Simulation summary

CaPtAl in Pbcm, No. 57, neutral Pt on the Al site, 24-atom cell, μi = μi(pure element) by BEEF-vdW (remark: doubtful: it includes the strain energy of another functional's geometry) => formation energy 0.1 eV
Mg3PtAl3Ge2 in P-62m, No. 189, substitutional Sb on the Ge site, 1 in every 6 substituted by r²SCAN => density of states within about 0.4 eV of the Fermi level 0.148 states/eV per atom
Pb2CdHgSn4Se8 in P2/m, No. 10 by PBEsol (remark: doubtful: the cell and its end members may not have kept one structure) => energy of mixing from PbCdSn2Se4 and PbHgSn2Se4 in the Cccm structure -1.013 meV/atom
WCu4Al3(110) in P4/mmm, No. 123, t_film = 9.7 Å by r2SCAN+SOC (remark: doubtful: it includes the strain energy of another functional's geometry) => surface energy 1.4 J/m²
HgGeS(11-20) in P3m1, No. 156, t_film = 7.1 Å by r2SCAN+SOC => theoretical band gap 1.3 eV
Nb2PtNi in P4/mmm, Pd substituting for Ni, 1 in 8 by PBEsol => substitution energy -0.3 eV
Sc2HfSiO7 in Cm, No. 8, substitutional Se on the O site (site 3 of 5), 7.14% Se-doped by PBEsol => theoretical widest gap near the Fermi level 3.631 eV, theoretical gap between filled and empty levels 3.631 eV
CaMg2Cu2, thin film exposing the (010) face, ca. 9 Å thick, in the ordered crystal's own setting, outermost Mg sites occupied by In by PBEsol => mean distance to the nearest neighbour 2.680 Å, height between the outermost atoms 6.707 Å, distance from a replaced site to the nearest atom of the rest of the film 2.696 Å
Fe4CoGe2 in R-3m, No. 166, neutral Co on the Fe site (next to 3 Co, 7 Fe and 4 Ge), 28-atom supercell by HSEsol => density of states within about 0.4 eV of the Fermi level 0.307 states/eV per atom, spin polarisation near the Fermi level -36.70 %, net spin moment of the cell 50.48 μB, largest spin moment on one atom 3.034 μB
MgCdZn2Se4 in Pmm2, No. 25, substitutional Hg on the Mg site, 1 in every 4 substituted by HSE06 => theoretical widest gap near the Fermi level 2.006 eV, theoretical gap between filled and empty levels 2.006 eV
LaNiAl in P2_1/c, No. 14 by r²SCAN => lattice constant a 5.956 Å, lattice constant b 6.453 Å, lattice constant c 8.182 Å
BaAg4Zn4 in I4/m, No. 87 by PET-MAD-S 1.6 (machine-learned potential) => elastic constant C11 67.82 GPa, elastic constant C12 68.43 GPa, elastic constant C13 40.85 GPa, elastic constant C33 112.8 GPa, elastic constant C44 11.38 GPa
Rb2KRhCl6 in P-3m1, No. 164 by HSE06 => volume 34 Å³ per atom
ZrPd3 in I4/mmm, No. 139 by SOGGA => formation energy -0.8 eV per atom [measured: ZrPd3 (P63/mmc): formation enthalpy -337.6 kJ/mol, or -0.8747 eV/atom (powder, direct synthesis calorimetry)]
Hf3Zr2C4N in R-3m, No. 166, substitutional S on the N site, 1 in every 4 substituted by r2SCAN+rVV10 => density of states within about 0.4 eV of the Fermi level 0.187 states/eV per atom
Nb2Mo3S7Se3 in Cm, sheet, 1 layer by r2SCAN+rVV10 (remark: doubtful) => ionization potential 6.1 eV
MoVS2Se2 in P-6m2, Sb substituting for Mo, 1 in 4 by SOGGA (remark: doubtful) => net spin moment of the cell 2.797 μB
In2Ga4PAs5 in Cm, neutral As vacancy (site 5 of 5), 36-atom cell by r2SCAN0 => theoretical gap between filled and empty levels 0.000 eV
TaW4Mo in P2_1/m, No. 11 by EAM (force field) => volume 16 Å³ per atom
EuAu2Ge2(100) in I4/mmm, No. 139, t_film = 6.6 Å by r²SCAN => density of states within about 0.2 eV of the Fermi level 1.064 states/eV per atom, spin polarisation near the Fermi level 44.70 %, largest spin moment on one atom 6.560 μB
dicalcium manganate, thin film exposing the (010) face, ~14 Å thick, indexed on the ordered crystal's axes by HSEsol => ionization potential 5.7 eV
LaYNi4Ga2 in P-6m2, neutral La-on-Ni antisite (next to 3 Ga, 1 La, 3 Ni and 3 Y), 32-atom cell, from the pure elements by r²SCAN => formation energy 2.3 eV
TiAgCu4 in F-43m, No. 216, neutral Cu vacancy, 24-atom supercell by PBEsol => density of states within about 0.4 eV of the Fermi level 0.602 states/eV per atom
Mg2ScPd3 in P4/mmm, No. 123, neutral H interstitial defect, 24-atom cell, μi = μi(pure element) by MS-B86bl (remark: doubtful: it includes the strain energy of another functional's geometry) => formation energy 0.0 eV
Ti3Ru4Al in Pmmm, No. 47 by PBEsol => formation energy -0.8 eV per atom
Ti3V2CN4 in I4mm, No. 107, neutral N vacancy (site 2 of 4), 50-atom supercell by HSE06 => density of states within about 0.4 eV of the Fermi level 0.325 states/eV per atom
BaFe2Si2 in I4/mmm, (101) surface, 7.6 Å film by HISS => work function 3.4 eV
La2PdCuGe2 in P-6m2, No. 187, neutral interstitial Pd, 24-atom cell, μi = μi(pure element) by optB88-vdW (remark: doubtful: it includes the strain energy of another functional's geometry) => formation energy 0.5 eV
CoPt4Ni3Si8 in Pm, No. 6, substitutional Zn on the Pt site (site 1 of 4), 1 in every 8 substituted by r2SCAN-L => density of states within about 0.4 eV of the Fermi level 0.286 states/eV per atom
SrNi4Sn2, thin film exposing the (101) face, approx. thickness 8 Å, Pd instead of the outermost Ni by HSE06 => density of states within about 0.2 eV of the Fermi level 0.389 states/eV per atom
Ta5Fe(101) in P4/mmm, No. 123, t_film = 12.1 Å by r2SCAN+rVV10 => work function 3.8 eV
1T-TiSe2 in P-3m1 by PBEsol => density of states within about 0.4 eV of the Fermi level 0.360 states/eV per atom